Simulation summary

Compound, Symmetry, Case, experiment, Theory, Remark, Result
tetragonal Ag₂BeGeS₄, No. 121, (110) surface, -, r2SCAN meta-GGA, -, surface energy 0.40 J/m²
triclinic In₂₄RhAs₇Se₄₈, No. 1, -, -, r²SCAN+rVV10, -, shear modulus 9 GPa; Young's modulus 25 GPa
orthorhombic AgSbS, No. 62, -, -, HSE06 hybrid DFT, -, formation energy -0.16 eV per atom
orthorhombic TaSb₃O₇, No. 20, (111) surface, -, r2SCAN meta-GGA, perhaps lowered by a distortion, surface energy 0.04 J/m²
FeB-type YCu, Pnma, -, -, r2SCAN meta-GGA, -, density 5.89 g/cm³; energy above competing phases -39 meV/atom; cohesive energy 4.26 eV/atom; states at Fermi level 0.64 per eV per atom
orthorhombic CaHfO₃, No. 62, -, -, PBE0, -, band gap by PBE0 6.90 eV
monoclinic GaAl₇C₃₂N₁₆H₃₂Br₂₄, No. 5, -, -, r²SCAN+D4, -, volume 15.4 Å³ per atom
orthorhombic La₃RhSn₂, No. 62, -, -, HSE06 hybrid DFT, -, computed band gap 0.00 eV
orthorhombic WB, -, dilute solid solution of titanium, -, r2SCAN meta-GGA, -, heat of solution of Ti -2.49 eV; heat of solution of Ti at saturation -0.16 eV; change of volume by one atom of Ti -0.7 Å³
YHf2N3, P63/mmc, -, -, r2SCAN meta-GGA, -, formation energy -1.84 eV per atom
cubic SiO₂, No. 221, V_O, -, "the study of a defect (r²SCAN, against HSE06's band edges)", -, "defect's formation energy in mid-gap, under the growth that favours it 1.02 eV"
orthorhombic Au₂GeTe₂S, No. 36, -, -, HSE06+D3, -, magnetic moment 0.00 μB per atom
orthorhombic Pd₇Se₄, No. 18, (001) surface, -, r2SCAN meta-GGA, -, adsorption energy of H by r2SCAN -0.26 eV; adsorption energy of CO by r2SCAN -0.835 eV; adsorption energy of H less that of CO by r2SCAN 0.57 eV
tetragonal ordered MgTe₀.₅S₀.₅, No. 122, (102) surface, -, r2SCAN meta-GGA, -, surface energy 0.48 J/m²
monoclinic YCoB₅O₁₀, No. 14, -, -, r²SCAN+U, -, bulk modulus 163 GPa
Ca5Ge2Bi, I4/mcm, -, -, r²SCAN+rVV10, -, bulk modulus 42 GPa
orthorhombic Y₂HfO₅, No. 63, (110) surface, -, the study of adsorption in HSE06 (starting from r²SCAN's structures), -, adsorption energy of F by HSE06 1.16 eV
rhombohedral K₂P, No. 166, -, -, G0W0 from r²SCAN, -, computed least direct gap by G0W0 with spin-orbit coupling 1.02 eV; computed excess of the least direct gap over the band gap by G0W0 with spin-orbit coupling 0.13 eV
monoclinic Ba₄YbSn₁₁O₁₆, No. 6, treated as non-magnetic, -, r²SCANh, -, volume 19.4 Å³ per atom
tetragonal Cd₂OS, No. 122, -, -, r2SCAN meta-GGA, -, bulk modulus 81 GPa
Bi2(SeO3)2(SeO4), C2/c, -, -, HSE06 hybrid DFT, -, computed band gap 5.10 eV
Lu5Te7, C2/m, -, -, r2SCAN meta-GGA, -, elongation of the equilibrium shape 1; flatness of the equilibrium shape 1.218; share of the equilibrium shape on its main form of face 56 %; mean surface energy of the equilibrium shape 0.41 J/m²; formation energy of a 5 nm particle -1.349 eV per atom; sphericity of the equilibrium shape 0.84
triclinic Ca₃SnV₁₂O₃₂, No. 1, -, -, HSE06 hybrid DFT, -, density 3.43 g/cm³; energy above competing phases 54 meV/atom
3R-Ta₂CS₂, -, -, -, r²SCAN+D4, -, shear modulus 44 GPa; Young's modulus 110 GPa
tetragonal Ag₂ZnGeTe₄, No. 82, -, -, a fit to the RPA's screening (on r²SCAN's bands), -, inverse range of the screening 1.15 Å⁻¹
orthorhombic GeTe₂, No. 43, "(110) surface, against: water", -, r²SCAN+rVV10, from the mean of two unlike faces, semilocal ionisation energy 5.31 eV; semilocal electron affinity 4.50 eV
tetragonal Pt₂Cd, No. 141, (114) surface, -, RPBE, -, surface energy 0.99 J/m²
orthorhombic NbNiGe, No. 62, -, -, r2SCAN meta-GGA, -, formation energy -0.53 eV per atom
trigonal HfZrO, No. 156, (01-13) surface, -, r2SCAN meta-GGA, -, surface energy 1.68 J/m²
L12 CrNi₃, -, -, -, r2SCAN meta-GGA, -, formation energy 0.02 eV per atom
tetragonal Mo₄Cr₃, No. 139, "(110) surface, treated as non-magnetic", -, r2SCAN meta-GGA, -, surface energy 2.98 J/m²
hexagonal LaPd₂In, No. 194, -, "volume 21.84 Å³/atom (293 K, diffraction)", r2SCAN meta-GGA, -, volume 22.1 Å³ per atom